First-principles data

ScCuOS (R-3m) was studied in HSE, where its theoretical direct band gap equals 2.692 eV.
Within HSE, HgCd₄SSe₄ (R3m) (constrained to the HgZn₄SSe₄ lattice) is found to have a theoretical direct band gap of 1.323 eV.
AuIn₅S₄Se₄ (P4̄2m) was studied in LDA, where its theoretical direct band gap equals 0.190 eV.
Within M08-SO, InGaPAs (Pmm2) (+1.6% biaxial strain parallel to (001)) is found to have a theoretical direct band gap of 2.597 eV.
In the lab, Cs2HgSe2 (Pbam) shows an optical gap of 3.0 eV (at an unstated temperature, by diffuse reflectance, on a powder). Within GGA-PBEsol, Cs2HgSe2 (C2/m) is found to have a theoretical direct band gap of 1.706 eV.
Within HSE, Ag₄Tl₄S₆TeSe (P1) is found to have a theoretical direct band gap of 0.290 eV.
Within MN12-SX, 2H-copper aluminum dioxide is found to have a theoretical direct band gap of 4.043 eV.
K3NaNb4O12 (Im-3m) was studied in HSE, where its theoretical direct band gap equals 2.919 eV.
SrLa2SnO6 (R3) (-1% biaxial strain in the (0001) plane) was studied in mBJ, where its theoretical direct band gap equals 4.830 eV.
HfZrPt₂AlBi (I4̄) (ε = +2% along [001], all other strain components zero) was studied in HSE, where its theoretical direct band gap equals 1.181 eV.
Within B1WC, LiKSO₄ (I4̄) is found to have a theoretical direct band gap of 7.207 eV.
Within HSE06+D3, Sb4SeSTe4 (Pm) is found to have a theoretical direct band gap of 0.513 eV and a directionally averaged hole effective mass (harmonic mean) of 0.190 m_0.
In the lab, HfS3 (monoclinic ZrSe3-type, P21/m) shows a smallest direct gap of 2.3 eV (nanostructure, UV-vis-NIR absorption). hafnium trisulphide (P2₁/m) (ε = +3% along [100], all other strain components zero) was studied in r2SCAN+D3(BJ), where its theoretical direct band gap equals 1.497 eV.
Within HSE, B₄N₃P (Amm2) is found to have a theoretical direct band gap of 1.449 eV.
ZrSn2PtS8 (P3m1) (+1% uniaxial strain along [1-100]) was studied in HSE, where its theoretical direct band gap equals 2.022 eV.
Within GW (G0W0@PBE), GeSnO₄ (C2) (at 7.5 GPa) is found to have a theoretical direct band gap of 3.142 eV.